DFT results

According to DFT-PBEsol, cubic NaBa4Ta3O12 in Im-3m (under +1.5% shear between [110] and [001]) has an E_strain of 0.764 meV/atom and a σ_shear of 1.167 GPa.
As measured, GeO2 (rutile, P42/mnm) has a band gap of 4.6 eV (single crystal, spectroscopic ellipsometry). At the DFT-HSE06 level, α-cristobalite germanium(IV) oxide shows a calculated lowest direct bandgap of 5.552 eV and an orientationally averaged effective hole mass (harmonic average) of 2.821 m_0.
As measured, ZrAl3 (I4/mmm) has a volume of 17.28 Å³/atom (diffraction). According to DFT-r2SCAN, L12 ZrAl3 in Pm-3m has an atomic volume of 17 Å³ per atom.
According to PBEsol+DMFT, tetragonal FePdNi in I4mm has a long-time d-shell moment in the paramagnet (maximum over sites) of 2.656 μ_B and a maximum short-time (τ = 0) d-shell moment of 2.845 μ_B.
According to PET-MAD-S 1.6 (machine-learned potential), CdAsP in C2 (remark: doubtful: it relaxed to a cell whose proportions differ from the given one's by over 8%) has an enthalpy of formation of 0.1 eV per atom.
At the r2SCAN+D3(BJ) level, InGa3Tl4Se8 in P3m1 (-0.5% biaxial strain in the (0001) plane) shows an E_strain of 0.368 meV/atom and a mean in-plane normal stress in the tension-positive convention of -0.415 GPa.
At the r2SCAN+rVV10 level, rhombohedral PtIr2Ge4 in R-3m shows an enthalpy of formation of -0.3 eV per atom.
According to DFT-r2SCAN, CrNi7 in Fm-3m has a magnetic moment of 0.8 μ_B/atom.
Experiment gives AgGaS2 (I-42d) a volume of 21.30 Å³/atom (diffraction). According to vdW-DF2, chalcopyrite silver gallium disulfide in I-42d has an atomic volume of 24 Å³ per atom.
According to PBEsol+SOC, tetragonal FeCo2Sn in P4/mmm (-0.8% (001) biaxial strain) has a density of states within about 0.2 eV of the Fermi energy of 0.942 states/eV per atom, a largest atomic spin magnetic moment of 2.749 μ_B and a magnitude of the largest atomic orbital magnetic moment of 0.075 μ_B.
According to DFT-HSE06, Ga2Sc4N3P3 in P3m1 has an atomic volume of 18 Å³ per atom.
At the DFT-HSE06 level, GeBiS in C2/m (remark: doubtful: it includes the strain energy of another functional's geometry) shows an enthalpy of formation of -0.1 eV per atom.
According to DFT-r2SCAN, Ag2In2GaSn3 in C222 (+1% biaxial strain in the (100) plane) (remark: doubtful: the k-mesh, or the interpolation on it, may be too coarse) has an E_strain of 0.678 meV/atom and a mean in-plane normal stress in the tension-positive convention of 0.482 GPa.
As measured, Mg2LaNi (Cmcm) has a volume of 22.75 Å³/atom (diffraction). At the PET-OMat-S (machine-learned potential) level, orthorhombic Mg2LaNi in Cmcm shows an atomic volume of 22 Å³ per atom.
According to DFT-PBEsol, SnSi3O8 in C2 (+3% biaxial strain in the (001) plane) (remark: doubtful: the cell's symmetry or starting geometry may have kept it from a lower structure) has a static ε_r of 5.
At the MS2 level, tetragonal Sr2OTe in P4/nmm (under 4 GPa) shows an absorption edge at α = 10 μm⁻¹ of 3.299 eV, an optical reflectivity at a wavelength of 589 nm of 17.96 %, a 589 nm refractive index of 2.471, an imaginary refractive index (589 nm) of 0.002, a 193 nm refractive index of 1.983 and an imaginary refractive index (193 nm) of 1.710.
At the DFT-HSE06 level, In2Ga4AlP7 in R3m (at 4.5 GPa) shows a volume change of -4.991 %.
At the BLYP+D3(BJ) level, orthorhombic Cd3SSeTe in Imm2 shows an atomic volume of 29 Å³ per atom.
According to GW (G0W0@r2SCAN), monoclinic Ga3Al3Sb2PAs3 in Cm (-1.5% [100] uniaxial strain) has a calculated band gap of 1.4 eV.
At the DFT-r2SCAN level, Cs2Sn2STe2 in C2/m shows a calculated band gap of 0.5 eV.
According to MACE-MPA-0 (machine-learned potential), monoclinic Ag3Pd5 in C2/m (C2/m configuration, 46% heteroatomic pairs) has an enthalpy of formation of 0.0 eV per atom.
At the DFT-r2SCAN level, hexagonal Y2Ag in P-62m (under 4 GPa) shows an atomic volume of 26 Å³ per atom.
When NbTe2 (C2/m) is measured, the band gap is 0 eV (a metal, no gap). According to HSE06+D3(BJ), 1T-niobium(IV) telluride has a calculated band gap of 0.0 eV.
According to PBEsol+DMFT, Heusler MnRu2Sb has a long-time d-shell moment in the paramagnet (maximum over sites) of 3.670 μ_B and a maximum short-time (τ = 0) d-shell moment of 3.808 μ_B.